Q: What does PET-MAD-S 1.6+D3(BJ) (machine-learned potential) give for ZrO2 (Pca21)?
A: The cell volume per atom is 11 A^3/atom.
Experiment gives it a volume of 11.28 Å³/atom (diffraction).

Task: estimate the LDA result for the point defect Al_Sn in ordered Sn0.125Ge0.875 (P3m1) (1 out of 4).
Answer: energy of substitution -0.2 eV

Task: estimate the r2SCAN result for Mn3MgCaO8 (Cm).
Answer: cell volume per atom 11 A^3/atom

Q: What does PBEsol give for the point defect Cu_i^{0} in rhombohedral GaF3 (F-rich environment, 32 atoms per supercell) (remark: doubtful: it includes the strain energy of another functional's geometry)?
A: The E_f is 3.1 eV.

Task: estimate the PET-MAD-S 1.6 (machine-learned potential) result for the point defect Zn_Mg in MgLi7 (P-6m2) (1 out of 6).
Answer: energy of substitution -0.2 eV

Task: estimate the SevenNet-0 (machine-learned potential) result for a neutral O vacancy (site 5 of 6) in La3LuO6 (Cm) (30-atom cell, from the pure elements).
Answer: E_f 6.3 eV

Task: estimate the PBEsol result for the (110) HfTiCN surface (P4/mmm) (t_film = 6.7 Å).
Answer: work function φ 3.0 eV

Task: estimate the EAM (force field) result for the (001) face-centered cubic Ni surface (t_film = 10.4 Å).
Answer: E_surf 1.9 J m-2
Measurements on Ni (Fm-3m) find a mean surface energy of 2.28 J/m² (solid-vapor surface).

Task: estimate the LDA result for Sn2VS3Se3 (Cm) (remark: doubtful).
Answer: cell volume per atom 22 A^3/atom

Task: estimate the PBEsol result for Al3Ga2ScN6 (Cm).
Answer: calculated band-gap energy 3.0 eV

Q: What does PBEsol give for the point defect S_Se^{0} in ordered SrSe0.75S0.25 (Pm-3m) (pure-element reservoirs, 32-atom supercell) (remark: doubtful: it includes the strain energy of another functional's geometry)?
A: The E_f is -0.2 eV.

Q: What does r2SCAN give for TaSi3C2Ge2 (P3m1)?
A: The density of states N(E) averaged over approximately EF ± 0.2 eV is 0.392 states/eV per atom.

Q: What does r²SCAN+rVV10 give for RuCo (Cmcm) (remark: doubtful: it includes the strain energy of another functional's geometry)?
A: The E_f is 0.3 eV per atom.

Task: estimate the PBE result for the (100) AlNiCo2 surface (I4/mmm) (t_film = 5.3 Å).
Answer: avg. NN distance rNN 2.470 angstrom, height difference between the highest and lowest nuclei in the film 3.643 angstrom and minimum atomic pair distance r_min 2.450 angstrom

Task: estimate the GFN1-xTB (tight binding) result for ordered In0.5Ga0.5N (P-4m2).
Answer: cell volume per atom 15 A^3/atom

Task: estimate the PBEsol result for the (010) surface of InGa2Al3As6 (Cm) (12.2 Å film).
Answer: avg. NN distance rNN 2.462 angstrom, height difference between the highest and lowest nuclei in the film 10.98 angstrom and minimum atomic pair distance r_min 2.427 angstrom

Q: What does PBEsol give for a neutral Si interstitial in GeSiCSn (P3m1) (32-atom cell, from the pure elements) (remark: doubtful)?
A: The E_f is 3.2 eV.

Task: estimate the PET-OMat-S (machine-learned potential) result for the point defect v_Si^{0} in LiSi2N3 (Cmc21) (pure-element reservoirs, 36-atom supercell).
Answer: E_f 11.0 eV

Task: estimate the LDA result for Ge substituting for N (next to 1 Ga and 3 In) in InGaAlN3 (P3m1) (1 in 18) (remark: doubtful: the moment doesn't fit the electron count, so bands are partly filled on this k-mesh).
Answer: total spin moment per cell 0.625 μB and highest spin magnetic moment among all atomic sites 0.073 μB

Task: estimate the PBEsol result for MnS (Fm-3m) (remark: not the ground state).
Answer: magnetic moment per atom 2.1 μB/atom

Task: estimate the MACE-MPA-0 (machine-learned potential) result for SnSi3O8 (P2).
Answer: compression modulus 268 GPa

Q: What does MACE-MPA-0 (machine-learned potential) give for the point defect Cu_i^{0} in 1T-TiSe2 (-3.6% biaxial (0001) strain, 27-atom supercell, Ti-rich conditions) (remark: doubtful: it includes the strain energy of another functional's geometry)?
A: The E_f is 0.2 eV.

Task: estimate the PBEsol result for the (010) surface of SrF2 (Pnma) (5.7 Å film).
Answer: E_vac − E_VBM 7.4 eV
As measured, SrF2 (Fm-3m) has an ionisation energy of 10.96 eV (printed as work function, counted from valence band top).

Q: What does rSCAN give for the (11-20) AlGaNP surface (P3m1) (t_film = 10.6 Å)?
A: The CBM depth below vacuum is 4.7 eV.